Simulation summary

Formula & Symmetry & Functional & Magnetic moment per atom [μ_B/atom] & experiment \\
\hline
Ag$_{3}$Ni$_{2}$O$_{6}$Pt & No. 12 & r²SCAN+U & 0.25 & - \\
CaF$_{5}$Mn & No. 15 & r²SCAN+U & 0.00 & - \\
AlLa$_{5}$Si$_{2}$ & No. 140 & r2SCAN & 0.01 & - \\
Fe$_{3}$VZr$_{2}$ & No. 194 & r2SCAN & 0.63 & - \\
Co$_{2}$ScZn & No. 63 & r2SCAN & 0.00 & - \\
CaNbO$_{6}$SrTi & No. 216 & r²SCAN+U & 0.03 & - \\
Cs3YF7 & Cm & r2SCAN & 0.09 & - \\
O$_{12}$Rb$_{2}$Ta$_{3}$U & No. 166 & r2SCAN & 0.04 & - \\
CrPd$_{9}$Sc$_{2}$ & No. 123 & r2SCAN & 0.00 & - \\
FeIr$_{4}$Ru & No. 47 & r2SCAN & 0.45 & - \\
Co$_{2}$CuHf$_{4}$Ir & No. 166 & r2SCAN & 0.25 & - \\
hexagonal AlGdPd & - & r2SCAN & 2.46 & - \\
Ba$_{5}$Mg & No. 123 & r2SCAN & 0.01 & - \\
KNaNpO$_{3}$ & No. 11 & r2SCAN & 0.50 & - \\
Ag$_{2}$Br$_{4}$F$_{2}$Ru & No. 12 & r²SCAN+rVV10 & 0.00 & - \\
CuGdRbSe$_{3}$ & No. 63 & r²SCAN+rVV10 & 0.00 & - \\
Ce$_{2}$PPt$_{8}$ & No. 38 & r2SCAN & 0.17 & - \\
AgHg$_{5}$O$_{6}$ & No. 2 & r²SCAN+rVV10 & 0.00 & - \\
rhombohedral La$_{2}$Ni$_{7}$ & - & r2SCAN & 0.15 & La2Ni7 (P63/mmc): saturation moment per atom = 0.08556 μB (in a saturating field, 4.2 K, magnetisation extrapolated from high field) \\
O$_{7}$P$_{2}$VZn & No. 2 & r²SCAN+U & 0.27 & - \\
U2Co3Al9 & Cmcm & r2SCAN & 0.00 & - \\
MoMnNi2P4 & Pmm2 & r2SCAN & 0.00 & - \\
I$_{8}$Mn$_{2}$NaTl & No. 147 & r²SCAN+U+rVV10 & 0.67 & - \\
C$_{8}$H$_{11}$Cl$_{3}$CuN$_{4}$O$_{3}$ & No. 2 & r²SCAN+rVV10 & 0.03 & - \\
MnCrN2 & P63/mmc & r2SCAN & 0.00 & - \\
Br$_{6}$InPuSr & No. 163 & r²SCAN+U & 0.56 & - \\
Y4Zn & C2/m & r2SCAN & 0.00 & - \\
B$_{4}$GdRu$_{4}$ & No. 142 & r2SCAN & 0.00 & - \\
GaGeMn$_{2}$Rh$_{4}$ & No. 166 & r2SCAN & 1.15 & - \\
Cs$_{2}$H$_{6}$NaV & No. 164 & r2SCAN & 0.00 & - \\
Sc2CrMn3 & C2 & r2SCAN & 0.00 & - \\
WOTe7Cl5 & Pcca & r²SCAN+rVV10 & 0.00 & - \\